According to DFT-r2SCAN, RbGdPdO₃ in C2/m, No. 12 has an E_form of -2.1 eV atom⁻¹. At the r2SCAN+U linear response, Monte Carlo level, Ba6Mn2PdTe3O18 in P-3m1 (transition: Néel) shows a linear-response Néel temperature TN of 70 K. According to DFT-HSE06, Cs₃Au₃SbAs in P2₁/m, No. 11 has a calculated band gap of 1.8 eV. According to DFT-r2SCAN, Cu2O(SeO4) in P-1 has a magnetization M of 0.1 Bohr magnetons per atom. According to DFT-r2SCAN, Na₆Ru₃O₁₀ in P1, No. 1 has an energy relative to the most stable decomposition products of 19 meV atom⁻¹. At the DFT-r2SCAN level, NaCuCdSe₂ in P3m1, No. 156 shows a volume of 23 A^3/atom. According to r2SCAN+U, LiCrTcO₄ in Cmc2₁, No. 36 has a calculated band gap of 1.5 eV. At the r2SCAN+rVV10 level, BaCS₃ in Pnma, No. 62 shows a volumetric mass density of 3.33 g/cm3, an energy relative to the most stable decomposition products of 153 meV atom⁻¹ and an atomisation energy per atom of 4.74 eV atom⁻¹. At the DFT-r2SCAN level, CsSiI₃ in R3m, No. 160 shows a compression modulus of 9 GPa. At the r2SCAN+rVV10 level, CuHgO2 in P21/c shows an E_form of -0.6 eV atom⁻¹. According to r2SCAN+rVV10, TlHg2SbTe4 in P-3m1 has a volume of 34 A^3/atom. According to r2SCAN+rVV10, Au₃IrI₆ in R3̄, No. 148 has a magnetization M of 0.0 Bohr magnetons per atom. At the DFT-r2SCAN level, ErWSi₃ in P6₃/mmc, No. 194 (remark: 4f moments left out) shows a magnetization M of 0.0 Bohr magnetons per atom. According to DFT-r2SCAN, K₄BaO₃ in Cm, No. 8 has a volume of 24 A^3/atom. At the r2SCAN+rVV10 level, Cs2NiI4 in Cmcm shows an E_form of -1.1 eV atom⁻¹. At the r2SCAN+rVV10 level, Cs3VAs2 in C2/c shows a maximum magnetic moment on an individual atom of 1.69 Bohr magnetons, a magnetization of 0.10 T, an unsigned degree of spin polarisation at EF of 78 % and an energetic preference for ferromagnetism over the lowest-lying alternative ordering of 8 meV per magnetic atom. At the DFT-r2SCAN level, ThPtP in I41md shows a volumetric mass density of 12.35 g/cm3, an atomisation energy per atom of 6.48 eV atom⁻¹ and an electronic DOS g(EF) of 0.703 per eV per atom. According to PBE0, α-LiAlO₂ has a calculated smallest direct band-gap energy Eg,dir of 9.32 eV, a volumetric mass density of 3.43 g/cm3 and an energy relative to the most stable decomposition products of -82 meV atom⁻¹. As measured, LiAlO2 (R-3m) has a density of 3.41 g/cm³ (α). According to DFT-HSE06, Bi₂Ni₅O₁₂ in C2/m, No. 12 has a calculated smallest direct band-gap energy Eg,dir of 1.65 eV. According to r2SCAN+rVV10, AgGdTe₂ in P3m1, No. 156 has a maximum magnetic moment on an individual atom of 7.02 Bohr magnetons, a magnetization of 0.00 T and an energetic preference for ferromagnetism over the lowest-lying alternative ordering of -2 meV per magnetic atom. According to a learned potential, on a structure that the potential relaxed and DFT didn't, Zn₂BeB₂N₄ in C222, No. 21 has a volume after relaxation with a machine-learning interatomic potential instead of DFT of 12.62 A^3/atom, a formation energy from a machine-learning potential on its own relaxed structure without DFT relaxation of -0.600 eV atom⁻¹ and an energy relative to competing phases from a machine-learning potential, on a geometry optimized with the potential but not with DFT of 228 meV atom⁻¹. According to r2SCAN+U, mawbyite (PbFe₂(AsO₄)₂(OH)₂) has a volume of 12 A^3/atom. Measurements on PbFe2(AsO4)2(OH)2 (C2/m) find a volume of 11.50 Å³/atom (diffraction). According to DFT-PBE, La₂Cu₂Tl in P4/mbm, No. 127 has a volume of 25 A^3/atom. According to r2SCAN+rVV10, BiCmBr₆ in Amm2, No. 38 has a volumetric mass density of 6.60 g/cm3, an energy relative to the most stable decomposition products of 9 meV atom⁻¹ and an atomisation energy per atom of 3.37 eV atom⁻¹.